YAgTeSe in P2/m | CAM-B3LYP | calculated band gap: 3.88 eV
Al3GaSb2As2 in Amm2 | HSE06 | calculated band gap: 1.15 eV
niobium nickel indium carbide Nb4NiInC2 in P-6m2, (11-20) facet, thickness t = 4.7 Å | HSE06 | calculated band gap: 0.00 eV
zirconium rhodium copper silicide ZrRhCuSi2 in I-4m2, (100) facet, thickness t = 5.6 Å | HSE06 | calculated band gap: 0.00 eV
Pt-Al compound Pt5Al in C2/m, (100) facet, thickness t = 17.2 Å | HISS | calculated band gap: 0.00 eV
SrPb4Se2S3 in Immm | HSE06 | calculated band gap: 1.43 eV
La-Co-Ga compound LaCo2Ga5 in Immm | HSE03 | calculated band gap: 0.00 eV
WSTe in Pm, two-dimensional crystal, 1L | optB88-vdW | calculated band gap: 1.14 eV
cadmium magnesium zinc oxide Cd2Mg3ZnO6 in Cm | SCAN+rVV10 | calculated band gap: 1.57 eV
Sc2AgGa in P4/mmm, (110) surface, 9.3 Å film | r2SCAN | calculated band gap: 0.00 eV
sodium lithium zinc oxide NaLiZnO2 in C2/m, (100) facet, thickness t = 10.5 Å | HISS | calculated band gap: 4.18 eV
Cu2HgGeS4 in Fmm2 | HSE06 | calculated band gap: 1.24 eV [measured: Cu2HgGeS4 (high-temperature orthorhombic, Pmn21): band gap = 1.6 eV]
MgAg4Al2 in R-3m, (0001) surface, 20.8 Å film | PBEsol+SOC | calculated band gap: 0.00 eV
Ti-Zn compound TiZn6 in R-3m | HSE06 | calculated band gap: 0.00 eV
MgYPd5AsP in P4mm | LDA | calculated band gap: 0.00 eV
francium nickel chloride Fr2NiCl6 in Fm-3m, (110) facet, thickness t = 10.9 Å | HISS+SOC | calculated band gap: 2.43 eV
ScZrNi2 in Fm-3m | HSE06 | calculated band gap: 0.00 eV
Ni2TeSe3 in R-3m | r2SCAN+rVV10 | calculated band gap: 0.00 eV
In3Ga3STe5 in Cm, sheet, 1 layer | HISS | calculated band gap: 2.11 eV
hafnium copper silicide HfCuSi2, (100)-oriented slab, thickness of about 7 Å, with substitution of the outermost Cu by Au | r2SCAN | calculated band gap: 0.00 eV
Sc-Ir-Pd compound Sc5Ir4Pd in P4/mmm, (110) facet, thickness t = 4.5 Å | HSE06 | calculated band gap: 0.00 eV
lanthanum chromium oxide La2CrO6 in C2/c, (001) facet, thickness t = 16.0 Å | HSE06 | calculated band gap: 3.28 eV [measured: bulk La2CrO6 (C2/c): band gap = 2.39 eV (powder, diffuse reflectance absorption edge)]
La-Ag-Cu compound La2AgCu in Pmn2_1, (010) facet, thickness t = 7.5 Å | HSE06 | calculated band gap: 0.00 eV
Ir-Mg-Zn-Al compound Ir4MgZnAl2 in I4/mmm | HSE06 | calculated band gap: 0.00 eV
barium iron silicide BaFeSi3 in I4mm | HSE06 | calculated band gap: 0.00 eV
Au-Ga-Al compound Au3Ga2Al in Pmmn, (001) facet, thickness t = 15.7 Å | PBEsol | calculated band gap: 0.00 eV
GaAl2PSb2 in Cm | HSE06 | calculated band gap: 1.36 eV
Ni-Ag-Cu-Sn compound Ni3AgCu2Sn2 in Pm | PBEsol+DMFT | calculated band gap: 0.00 eV
LaFePtB2 in F222 | HSEsol | calculated band gap: 0.00 eV
Y-Pt-Al compound Y2Pt6Al, (001)-oriented slab, approximately 12 Å thick, indexed in the unit cell of the ordered structure | PBEsol | calculated band gap: 0.00 eV
La-Pd-Sn compound La2Pd6Sn in P-3m1, (10-11) facet, thickness t = 11.6 Å | HSE06 | calculated band gap: 0.00 eV
Ca-Ag-In compound Ca2AgIn in Pmma, (001) facet, thickness t = 10.5 Å | HSE06 | calculated band gap: 0.00 eV